First-principles data

At the DFT (LDA) level, rhombohedral GaInAsBi in R3m shows a bulk elastic modulus of 51 GPa.
At the DFT (r2SCAN) level, orthorhombic Y3GeN3O2 in Fmm2 (on the lattice of La3GeN3O2) shows a mean nearest-neighbour (NN) spacing of 2.063 Å and a mean first-shell distance at the Y site of 2.698 Å.
According to PBE0@PBE, trigonal InGaP2 in P3m1 (+1.8% shear strain between [1-100] and [11-20]) has a calculated direct gap Eg,dir of 2.074 eV. As measured, unstrained Ga0.5In0.5P (alloy, F-43m) has a band gap of 1.9 eV (298 K, direct, random alloy (disordered Ga/In)).
According to PET-OMat-S (machine-learned potential), cubic Hg3Sb2 in Pn-3m has a heat of formation of 0.2 eV/atom.
According to PBE+D3(BJ), ilmenite-type magnesium metagermanate has a calculated direct gap Eg,dir of 3.587 eV. In experiments on MgGeO3 (Pbca), the optical gap is 5.68 eV (polycrystal, 295 K, diffuse reflectance).
According to DFT (LDA), rocksalt hafnium nitride in Fm-3m has an average volume per atom of 11 A^3/atom. When it is measured, the volume is 11.53 Å³/atom (diffraction).
At the DFT (LDA) level, orthorhombic TaV3O8 in Amm2 (+1% uniaxial strain along [010]) shows a total magnetic moment per atom of 0.3 μB per atom.
At the PBE+D3(BJ) level, trigonal HfZrSnS6 in P3m1 (+2% biaxial strain in the (0001) plane) shows a total energy per atom referenced to zero strain of 8.009 meV/atom and a ⟨σ∥⟩ (tension positive) of 2.999 GPa.
At the rev-vdW-DF2 level, monoclinic ScSbSe2Te in P2/m shows a harmonic average of the effective mass of holes over crystal directions of 0.274 m_0.
At the PBE+D3(BJ) level, GaS in P-6m2 shows an average volume per atom of 21 A^3/atom. Experimentally, GaS (P63/mmc) has a volume of 21.57 Å³/atom (diffraction).
According to DFT (PBE), orthorhombic Ti2Mo2CN3 in Imm2 has an average volume per atom of 10 A^3/atom.
According to WC, tetragonal LiAg2Al in P4/mmm (+1.5% biaxial strain in the (001) plane, other dimensions held) has a N(E) within ~0.2 eV of EF of 0.259 states/eV per atom and an average Fermi velocity of 11.95 10⁵ m/s.